AuCu2Hf3Zn3 [P-62m] by DFT (PBEsol) → cell length a 6.932 angstrom, length of lattice vector c 3.471 angstrom, crystallographic density Dx 12.13 g/cm3, mean nearest-neighbour (NN) spacing 2.598 angstrom
BaCaAg2As2 [P-3m1] by r2SCAN meta-GGA (remark: doubtful: the gap is so narrow that the bands may be inverted) → conduction-band effective mass 0.03 m0
O6PtSr2V [Fm-3m] by PET-OMAD-S (machine-learned potential) → lowest optical phonon frequency at Γ (imaginary shown as negative) -155.2 cm^-1
BiCuInNi3 [P-6m2] by HISS+SOC → volume 14.5 Å3/atom
Ba2PdPtSi4 [Amm2] by r2SCAN meta-GGA → DOS near EF (about ±0.2 eV) 0.308 states/eV per atom
Rh2Ta [Immm] by r2SCAN meta-GGA → bulk modulus B 245 GPa
Co3Mn [P-6m2] by SevenNet-0 (machine-learned potential) → formation energy 0.03 eV per atom
Mg3N4PbSr [Cm], uniaxially strained by -3% along [001] by DFT (PBEsol) → conduction-band effective mass 0.10 m0
GaO4V [Cmcm], uniaxially strained by +1.5% along [100] by HSE06 hybrid DFT → calculated lowest direct bandgap 4.915 eV, strain energy 1.702 meV atom⁻¹, uniaxial tensile stress (negative in compression) 3.217 GPa
Co2NiRuSi2 [P3m1] by DFT (PBEsol) → cell length a 3.948 angstrom, length of lattice vector c 4.905 angstrom, crystallographic density Dx 8.373 g/cm3, mean nearest-neighbour (NN) spacing 2.356 angstrom
Ce2In8Pd [P4/mmm] by PBEsol+SOC → calculated electronic band gap 0.00 eV [experiment: band gap = 0 eV (a metal, no gap)]
Hf2C [P-3m1] by r2SCAN meta-GGA → volume 16.5 Å3/atom
NiO2 [I4_1/amd] by PBEsol+DMFT → largest screened d-shell local moment in the paramagnetic phase 0.071 μ_B, largest instantaneous d-shell magnetic moment 1.265 μ_B, effective mass enhancement 1.203
C8H10Sb2 [P21/c] by PBEsol+D3(BJ) (remark: doubtful: the gap is so narrow that the bands may be crossed or inverted) → calculated lowest direct bandgap 0.156 eV
AlFe3Y2 [R-3m] by r2SCAN meta-GGA → volume 17.5 Å3/atom
Au3InBi [P3m1], +3% biaxial strain in the (0001) plane, other dimensions held by r2SCAN meta-GGA → mean nearest-neighbour (NN) spacing 2.851 angstrom, minimum first-shell distance around Au 2.803 angstrom, longest Au bond length in the first coordination shell 3.760 angstrom
C2Gd [C2/c] by DFT (PBEsol) → longitudinal sound velocity vl (polycrystalline) 4.766 km/s, polycrystalline transverse sound velocity 2.563 km/s, Debye temperature derived from elastic moduli 353.1 K
AgLaSe2 [R-3m] by WC → conduction-band effective mass 0.20 m0
CaCdO7V2 [C2] by r2SCANh → calculated electronic band gap 4.28 eV
AuCd-type NbPt by r2SCAN meta-GGA → formation energy -0.70 eV per atom
B4In3O12Y [R32], at 16 GPa by r2SCAN meta-GGA (remark: doubtful) → hole conductivity effective mass (directional harmonic mean) 2.290 m0
Fe2Mg4NiRhSb4 [I222] by PET-OMat-S (machine-learned potential) (remark: without LO-TO splitting) → top zone-centre optical mode 258 cm^-1
CoNiSi2V2 [P-4m2], +1% biaxial (001) strain at constant perpendicular cell length by AM05 (remark: doubtful) → total magnetic moment per atom 0.00 μB/atom
SnGe3SSe3 [I4mm] by HSE06 hybrid DFT (remark: doubtful: it includes the strain energy of another functional's geometry) → formation energy -0.18 eV per atom
LuCuP2Se6 [P-31c] by r2SCAN+D3(BJ) → volume 23.8 Å3/atom
Na2ThSb2 [P-3m1], +0.75% shear strain between [1-100] and [11-20] by r2SCAN+SOC → strain energy 0.136 meV atom⁻¹, shear component of the stress tensor 0.183 GPa
Ge3Se12Sn2Ti [P1] by DFT (PBEsol) → hole conductivity effective mass (directional harmonic mean) 0.822 m0
Cd3Pb2SeTe4 [I4mm], at 3 GPa by MACE-MPA-0 (machine-learned potential) → volume 28.9 Å3/atom
Sb3Ga2N5 [I-4m2] by DFT-LDA (remark: doubtful: it includes the strain energy of another functional's geometry) → formation energy 0.08 eV per atom
O7Pb2Ta2 [C2/m] by r2SCAN meta-GGA → conduction-band effective mass 1.06 m0
Ba2Br3I3Pb [P3] by EV93 → conduction-band effective mass 1.23 m0
O6Pb2SnTi [Fm-3m], +2.25% biaxial (001) strain at constant perpendicular cell length by r2SCAN meta-GGA → conduction-band effective mass 0.30 m0